Simulation summary

[r2SCAN] Ti3Zr3N [P1]: DOS within ~0.2 eV of E_F = 0.889 states/eV per atom
[PBEsol] Nb3HfN2 [P4mm], on the lattice of HfW3N2: DOS within ~0.2 eV of E_F = 0.595 states/eV per atom, modulus of rigidity (Hill average) = 130.1 GPa, Young's modulus (Voigt–Reuss–Hill average) = 342.6 GPa, elastic constant C11 = 484.8 GPa, elastic constant C12 = 227.8 GPa, elastic constant C13 = 218.2 GPa
[OFR2] CuCoVNb5 [Pmm2]: DOS within ~0.2 eV of E_F = 1.005 states/eV per atom
[r2SCAN+rVV10] NiIrMnV [Pmmm] (remark: doubtful): DOS within ~0.2 eV of E_F = 0.790 states/eV per atom, mean carrier speed at the Fermi energy = 3.244 10⁵ m/s, DOS spin polarization near E_F = -33.38 %, largest local magnetic moment (spin contribution) = 3.351 μ_B, M_orb for the most magnetic atomic species = 0.014 μ_B
[LDA] B2 PbSe, at 2 GPa (remark: doubtful): DOS within ~0.2 eV of E_F = 0.532 states/eV per atom
[r2SCAN] W2ZrC3 [Immm], on the lattice of ZrTa2C3: DOS within ~0.2 eV of E_F = 0.427 states/eV per atom
[vdW-DF2] WVGe4 [C2/m]: DOS within ~0.2 eV of E_F = 0.485 states/eV per atom
[WC] PtPd2Ti3Ge2Si [Amm2]: DOS within ~0.2 eV of E_F = 0.545 states/eV per atom
[WC] Y3P2 [R-3m]: DOS within ~0.2 eV of E_F = 0.754 states/eV per atom
[MS1] MoRu3N2 [P3m1]: DOS within ~0.2 eV of E_F = 0.680 states/eV per atom
[N12] Ba2Pd4As3Sb [P-4m2]: DOS within ~0.2 eV of E_F = 0.569 states/eV per atom
[mBEEF] PtZr3Hf3Sb2 [P-62m]: DOS within ~0.2 eV of E_F = 0.606 states/eV per atom
[r2SCAN+D4] ZnCuO2 [I41/amd]: DOS within ~0.2 eV of E_F = 0.212 states/eV per atom, DOS spin polarization near E_F = -98.43 %, largest local magnetic moment (spin contribution) = 0.620 μ_B
[mBEEF] ZnMnZr2 [P4/mmm], at 2.5 GPa: DOS within ~0.2 eV of E_F = 0.714 states/eV per atom, mean carrier speed at the Fermi energy = 3.624 10⁵ m/s
[LDA] FeNi3 [I4/mmm]: DOS within ~0.2 eV of E_F = 1.041 states/eV per atom, mean carrier speed at the Fermi energy = 2.315 10⁵ m/s, DOS spin polarization near E_F = -63.13 %, largest local magnetic moment (spin contribution) = 2.650 μ_B; vs lab value: FeNi3 (Pm-3m): ordered moment = 2.97 μB (for Fe, neutron diffraction)
[OFR2] NiVBaP2 [I-4m2], -2% biaxial strain in the (001) plane: DOS within ~0.2 eV of E_F = 0.432 states/eV per atom, DOS spin polarization near E_F = 56.75 %, largest local magnetic moment (spin contribution) = 1.100 μ_B
[BEEF-vdW] SnCd4Se5 [I4/mmm], +1.5% uniaxial strain along [110]: DOS within ~0.2 eV of E_F = 0.152 states/eV per atom, strain-induced change in total energy = 1.008 meV/atom, σ_uniaxial (tensile > 0) = 1.008 GPa
[SCAN] CoTa [P4/mmm]: DOS within ~0.2 eV of E_F = 0.921 states/eV per atom, mean carrier speed at the Fermi energy = 4.628 10⁵ m/s
[PBEsol] InAg2CuLa4 [R-3m]: DOS within ~0.2 eV of E_F = 1.019 states/eV per atom
[LDA] Ag2PtTi [P21/m], on the lattice of TiPtCo2: DOS within ~0.2 eV of E_F = 0.547 states/eV per atom
[PBEsol+SOC] Pd6MnTa [P4/mmm], at 10 GPa: DOS within ~0.2 eV of E_F = 0.319 states/eV per atom, largest local magnetic moment (spin contribution) = 3.874 μ_B, maximum magnitude of the site-projected orbital moment = 0.019 μ_B
[r2SCAN] ordered Ba0.5Ca0.5Mn2P2 [Pm]: DOS within ~0.2 eV of E_F = 0.508 states/eV per atom, DOS spin polarization near E_F = 3.15 %, largest local magnetic moment (spin contribution) = 4.050 μ_B
[vdW-DF3-opt1] PtSnS3Te [P3m1], +1.6% uniaxial strain along [11-20]: DOS within ~0.2 eV of E_F = 0.254 states/eV per atom
[r2SCAN] TiB [Pnma]: DOS within ~0.2 eV of E_F = 0.458 states/eV per atom
[TPSS] Hf2CAs [P63/mmc], on the lattice of Hf2CSb: DOS within ~0.2 eV of E_F = 0.536 states/eV per atom
[r2SCAN] Sc3AsSeS [Imm2]: DOS within ~0.2 eV of E_F = 0.452 states/eV per atom
[SG4] CuRu2Ti3 [P4/mmm], +1.6% uniaxial strain along [001]: DOS within ~0.2 eV of E_F = 0.694 states/eV per atom, strain-induced change in total energy = 1.692 meV/atom, σ_uniaxial (tensile > 0) = 2.695 GPa
[r2SCAN] NiPtHf2Si4 [Pm]: DOS within ~0.2 eV of E_F = 0.256 states/eV per atom
[PBEsol] Zn7Rh [Fm-3m], on the lattice of RhPd7 (remark: doubtful): DOS within ~0.2 eV of E_F = 0.339 states/eV per atom
[HSE06] Ni2TiSi6 [P-3m1]: DOS within ~0.2 eV of E_F = 0.267 states/eV per atom
[HSE06] CdPd6 [R-3], on the lattice of Pd6In: DOS within ~0.2 eV of E_F = 0.761 states/eV per atom
[vdW-DF2] AgAu3La4 [Pmm2]: DOS within ~0.2 eV of E_F = 0.960 states/eV per atom